We ran HSE06@PBE on beta-potassium bismuth sulfide and found that its calculated smallest direct gap is 2.458 eV. As measured, KBiS2 (alloy, Fm-3m) has a band gap of 1.23 eV (diffuse reflectance).